With r2SCAN+rVV10, we obtain for AlCd2AgTe4 (space group No. 121) a field gradient Vzz (Ag) of 3.50 ×10²¹ V/m², a field gradient's asymmetry (Ag) of 0.00, a field gradient Vzz (Cd) of -0.69 ×10²¹ V/m², a field gradient's asymmetry (Cd) of 0.00, a field gradient Vzz (Al) of 0.072 ×10²¹ V/m² and a field gradient's asymmetry (Al) of 0.00.

Calculations on Zn3IrNi2La3 (space group No. 189) with r2SCAN yield an absorption of a small sphere in water (400 to 700 nm) of 18 μm²/μm³ and an absorption of a small sphere in water (700 to 1350 nm) of 4.5 μm²/μm³.

Calculations on La2OSBr2 (space group No. 26) with HSE06 yield a calculated least direct gap of 3.62 eV and a calculated band gap with spin-orbit coupling of 3.51 eV.

Calculations on C16H11N4O3Re (space group No. 2) with r2SCAN+rVV10 shifted to the HSE06 gap yield a refractive index at long wavelengths of 1.95, an electronic permittivity of 3.82, a refractive index at 589 nm of 2.06, a birefringence at long wavelengths of 0.311, a birefringence at 589 nm of 0.380 and an onset of direct absorption at 1 per μm of 2.70 eV.

With r2SCAN, we obtain for InAg3Sr (space group No. 74) a states at the Fermi level of 0.54 per eV per atom.

With r2SCAN, we obtain for ZnFe2C (space group No. 160) a bulk modulus of 171 GPa.

With r2SCAN+rVV10, we obtain for MnSmCsSe3 (space group No. 63) a hole mass (along b) of 2.9 m_e, a hole mass (along a) of 4.1 m_e and a hole mass (along c) of 4.5 m_e.

Calculations on CeTe (space group No. 221) with r2SCAN+rVV10 yield a sizes of spin moments (with spin-orbit coupling, Ce) of 1.46 μB and a net spin moment (with spin-orbit coupling) of 1.87 μB per formula unit.

Calculations on BaSrAu2 (space group Amm2) with r2SCAN yield a quadrupole coupling size (Sr) of 14.7 MHz and a highest NQR line (Sr) of 2.44 MHz.

With r2SCAN+U+rVV10, we obtain for In2Mn3Cl8 (space group No. 12) a band centre from the valence band top (filled shells, Cl 3p) of -3.00 eV.

Calculations on PaSr2Tl3Se6 (space group No. 12) with r2SCAN+rVV10 yield a nearest neighbours (Pa–Se) of 2.78 Å, a nearest neighbours (Sr–Se) of 3.08 Å and a nearest neighbours (Tl–Se) of 3.23 Å.

With r2SCAN, we obtain for Co6Ge2P (space group No. 189) a site moments (Ge) of -0.04 μB.

With r2SCAN, we obtain for Ni5Si (space group No. 38) a plasma frequency of 4.18 eV, a rms Fermi velocity of 2.71 ×10⁵ m/s, a resistivity times mean free path of 9.04 ×10⁻¹⁶ Ω m², a lowest plasma frequency of 3.47 eV, a highest plasma frequency of 4.51 eV and a resistivity times mean free path along best axis of 7.04 ×10⁻¹⁶ Ω m².

Calculations on AlGaTa4C2 (space group No. 187) with r2SCAN yield a volume of 14.2 Å³ per atom.

Calculations on Y4GeSbTe2 (space group No. 10) with r2SCAN+rVV10 yield a reflectance (450 nm) of 32 %, a reflectance (550 nm) of 36 %, a reflectance (633 nm) of 37 % and a reflectance (650 nm) of 37 %.

With r2SCAN + spin-orbit coupling, we obtain for C5H5ClN4 (space group Cmce) a valence spin splitting of 0.00 meV, a valence spin splitting coefficient α of 0.00 eV Å, a conduction spin splitting of 0.00 meV and a conduction spin splitting coefficient α of 0.00 eV Å.

With HSE06, we obtain for Zn7S2O18H10 (space group No. 2) a calculated band gap of 5.14 eV.

Calculations on ZnTi (space group No. 123) with r2SCAN yield a shear modulus of 66.1 GPa, a Young's modulus of 167 GPa, a Poisson ratio of 0.26, a density of 6.12 g/cm³, a hydrostatic bulk modulus of 115 GPa and a universal anisotropy index of 1.5.

Calculations on Ir12Rh3Co (space group No. 123) with r2SCAN yield a states at the Fermi level per eV per atom of its element (Co 3d) of 0.86, a states at the Fermi level per eV per atom of its element (Rh 4d) of 0.82 and a states at the Fermi level per eV per atom of its element (Ir 5d) of 0.85.

Calculations on Al5FeLa (space group No. 123) with r2SCAN yield a resistivity times mean free path along worst axis of 34.7 ×10⁻¹⁶ Ω m².

With HSE06, we obtain for FeBr2 (space group No. 72) a calculated band gap of 3.53 eV.

Calculations on Ga2Mg2SeS4 (space group No. 164) with r2SCAN+rVV10 yield an energy above hull of 42 meV/atom, a cohesive energy of 3.91 eV/atom and a density of 3.54 g/cm³.

Calculations on PdNi4Y (space group No. 216) with r2SCAN yield a colour CIELAB (L*) of 82, a colour CIELAB (a*) of 0.00, a colour CIELAB (b*) of 3 and a colour CIELAB (C*) of 3.

In experiments on FeCuO2 (R-3m), the bulk modulus is 148 GPa (powder, high-pressure X-ray diffraction). With r2SCAN+U, we obtain for delafossite FeCuO2 a gap slope with pressure of -8.0 meV/GPa, a calculated gap slope with log volume of 1.19 eV, a calculated least direct gap slope with log volume of 0.71 eV, a log moment slope with log volume of 0.06 and a hydrostatic bulk modulus of 149 GPa.

With r2SCAN, we obtain for W2AgErO8 (space group No. 12) a distance to the next valence band of 0.08 eV.

With r2SCAN, we obtain for NbPd4Cu2 (space group P1) a mean Bader basin volume (Nb) of 12.8 Å³, a mean Bader basin volume (Pd) of 15.9 Å³ and a mean Bader basin volume (Cu) of 12.1 Å³.

With r2SCAN shifted to the HSE06 gap, we obtain for SrSbO2Cl (space group Cmcm) an onset of direct absorption at 1 per μm of 4.94 eV, a calculated onset above band gap of 0.73 eV, an onset of direct absorption at 10 per μm of 5.33 eV, a direct absorption at 589 nm of 0.00 per μm and an efficiency of an ideal solar cell 0.5 μm thick by direct absorption of 0.0 %.

With r2SCAN, we obtain for In3PdNb12 (space group No. 47) an electrons per atom (filled shells, In 5p) of 2.3 and a band centre from the Fermi level (filled shells, In 5p) of -2.67 eV.

Calculations on YbNaSe2 (space group No. 194) with HSE06 yield a sizes of the largest moments within atomic spheres (Yb) of 0.96 μB.

Calculations on Cd7H2P4O22Se2 (space group No. 14) with r2SCAN yield a mean Bader charge (Cd) of 1.42 e, a mean Bader charge (H) of 0.67 e, a mean Bader charge (P) of 3.87 e, a mean Bader charge (Se) of 2.09 e and a mean Bader charge (O) of -1.41 e.

With HSE06, we obtain for Hg2KSeBr8 (space group No. 2) a sizes of the largest moments within atomic spheres (Se) of 0.43 μB.

With r2SCAN, we obtain for RhNi6V2 (space group No. 12) an electrons per atom (filled shells, V 3d) of 3.9, a band centre from the Fermi level (filled shells, V 3d) of -2.48 eV, an electrons per atom (filled shells, Ni 3d) of 8.8, a band centre from the Fermi level (filled shells, Ni 3d) of -2.06 eV, an electrons per atom (filled shells, Rh 4d) of 8.3 and a band centre from the Fermi level (filled shells, Rh 4d) of -3.45 eV.